Computed values

formula, symmetry, case, lab value, method, remark, cell volume per atom [Å³ per atom]
tetragonal Cl4 Cs2 Mn1, "I4/mmm, tetragonal", -, -, r2SCAN, not the ground state, 32.0
monoclinic Pt2 S2 Se4 Zr1, "Cm, monoclinic", -, -, HSE06+D3, -, 22.0
monoclinic C20H8N2S4, "P21/c, monoclinic", at 0.5 GPa, "C20H8N2S4 (P21/c) at ambient pressure: volume = 11.75 Å³/atom (173 K, diffraction)", rVV10, -, 11.2
triclinic Cd4 Mg2 S1 Se5, "P1, triclinic", -, -, PBEsol, -, 26.8
rhombohedral Sb4 Te3, "R-3m, rhombohedral", -, -, MACE-MPA-0 (machine-learned potential), -, 33.1
tetragonal Ir1 Ni1 Si1, "P4/nmm, tetragonal", -, -, rMS-RPBEl, -, 12.2
monoclinic Br3 C1 F3 Ge1, "C2/m, monoclinic", at 4 GPa, -, r2SCAN+D3(BJ), -, 19.4
monoclinic Cd1 Cu2 Se2 Si1 Te2, "C2, monoclinic", -, -, WC, -, 24.6
ScAl5As5Se, P1, -, -, PBEsol, -, 18.6
Pd5AuGe3, P63/mcm, at 2.5 GPa, -, vdW-DF2, -, 17.6
trigonal Ac2 H2 Se1 Te1, "P-3m1, trigonal", -, -, SevenNet-l3i5 (machine-learned potential), -, 23.8
Sr2Ca2P2Se, I4/mmm, at 1 GPa, -, PET-OMAD-S (machine-learned potential), -, 29.6
tetragonal Ba3 F1 In1 O4, "I4/mcm, tetragonal", -, -, SevenNet-l3i5 (machine-learned potential), -, 19.0
BaZnC2O6, R-3m, -, -, PBEsol, -, 12.1
NbNi2, Immm, -, -, r2SCAN+rVV10, -, 12.7
cubic Fe4 Ir1 Ti1, "F-43m, cubic", "ε_[001] = -2.4%, uniaxial", -, MACE-MPA-0 (machine-learned potential), -, 12.7
tetragonal Ni2 Si2 Zr1, "I4/mmm, tetragonal", -, volume = 13.61 Å³/atom (diffraction), PBEsol, -, 13.4
orthorhombic Au1 Zn3, "Pmm2, orthorhombic", -, Au1 Zn3 (Pm-3n): volume = 15.43 Å³/atom (diffraction), AM05, -, 14.4
SrCa3MgIn3, R-3m, R-3m order with 25% unlike pairs, -, PBEsol, -, 28.9
trigonal As2 Sn2 Te5, "P-3m1, trigonal", "P-3m1 ordered phase, 29% dissimilar pairs", -, r2SCAN+rVV10, -, 29.7
monoclinic Al1 Pt2 Si1, "P21/m, monoclinic", -, -, r2SCAN, -, 15.3
monoclinic ordered Ga0.375Al0.625P0.125As0.875, "Pm, monoclinic", "ε_[001] = -1.6%, uniaxial", -, r2SCAN, -, 22.3
tetragonal Cu3 Nb1 V2, "P4/mmm, tetragonal", -, -, SevenNet-0 (machine-learned potential), -, 13.6
tetragonal Ru4 Sn1 Zn3, "I4/mmm, tetragonal", -, -, LDA, -, 13.6